HfGeSiO6 (space group #3); CHGNet 0.3.0 (machine-learned potential); atomic volume: 18 Å^3/atom
Cs2PbSiO4 (space group #164); MACE-MPA-0 (machine-learned potential); atomic volume: 18 Å^3/atom
cubic ZnTe, +3% uniaxial strain along [110]; MACE-MPA-0 (machine-learned potential); atomic volume: 30 Å^3/atom; vs experiment: unstrained ZnTe (F-43m): volume = 28.08 Å³/atom (diffraction)
IrCu (space group #187), +2.25% biaxial strain in the (0001) plane; PBE; atomic volume: 14 Å^3/atom
wurtzite CuCl (space group #186); MACE-MPA-0 (machine-learned potential); atomic volume: 20 Å^3/atom; vs experiment: volume = 21.25 Å³/atom (diffraction)
β-Si3N4 (space group P63/m); PBE; atomic volume: 11 Å^3/atom; vs experiment: volume = 10.39 Å³/atom (200 K, diffraction)
Au3NbSe3S (space group R3m); SevenNet-l3i5 (machine-learned potential); atomic volume: 30 Å^3/atom
PtSiCSn (space group #160); rev-vdW-DF2; atomic volume: 16 Å^3/atom
ordered Ge0.125Si0.875 (space group #215); GFN1-xTB (tight binding); atomic volume: 22 Å^3/atom
SrAl2HfO6 (space group #123), at 3 GPa; MACE-MPA-0 (machine-learned potential); atomic volume: 10 Å^3/atom
HfNbN2 (space group #187), +1% uniaxial strain along [11-20]; SevenNet-0 (machine-learned potential); atomic volume: 11 Å^3/atom
HfSiO4 (space group #51); PBEsol; atomic volume: 23 Å^3/atom; vs experiment: HfSiO4 (I41/amd): volume = 10.73 Å³/atom (diffraction)
ferroelectric LiNbO3 (space group #161), -1.6% uniaxial strain along [0001]; PET-OMat-S+D3(BJ) (machine-learned potential); atomic volume: 11 Å^3/atom; vs experiment: unstrained LiNbO3 (R3c): volume = 10.63 Å³/atom (293 K, diffraction)
Hg2TeS (space group P4/mmm), at 1 GPa; PBE; atomic volume: 25 Å^3/atom
Ta2NbGe3Si3 (space group #5), +0.5% uniaxial strain along [100]; PBEsol; atomic volume: 15 Å^3/atom
InGaSeTe (space group #69); PBEsol; atomic volume: 26 Å^3/atom